DFT (r2SCAN) run on Ag2CuIn2 [I4/mmm] finished: volume = 19.0 Å³/atom
DFT-PBEsol run on rhombohedral Pb₃CdSe₂Te₂ [R3m, No. 160] finished: volume = 29.2 Å³/atom
hybrid DFT (HSE06) run on InSn2 [I4/mmm] (remark: doubtful: it relaxed to a cell whose proportions differ from the given one's by over 8%) finished: volume = 27.1 Å³/atom
PET-OMAD-S (machine-learned potential) run on Pd2Si [P63/mmc], at 10 GPa finished: volume = 13.2 Å³/atom; vs experimental value: Pd2Si (P-62m) at ambient pressure: volume = 13.94 Å³/atom (diffraction)
mBEEF run on cubic TlZnAgPd [F-43m, No. 216] finished: volume = 17.5 Å³/atom
MS0 run on AlSe [I4/mmm] finished: volume = 20.1 Å³/atom
r²SCAN-L run on trigonal PtNa₂C₆N₆ [P-31m, No. 162] finished: volume = 16.6 Å³/atom
DFT (r2SCAN) run on monoclinic SiCP₂ [P2₁, No. 4] finished: volume = 14.4 Å³/atom
PET-OMat-S (machine-learned potential) run on rhombohedral Ga₂Al₅P₆As [R3m, No. 160], P = 3 GPa finished: volume = 20.5 Å³/atom
DFT-PBEsol run on Zr6RuGa2 [P-62m] finished: volume = 19.6 Å³/atom
PET-OMat-S (machine-learned potential) run on CrCo6Sn [P4/mmm] finished: volume = 11.7 Å³/atom
DFT-PBEsol run on cubic SnPtCd [F-43m, No. 216] finished: volume = 21.3 Å³/atom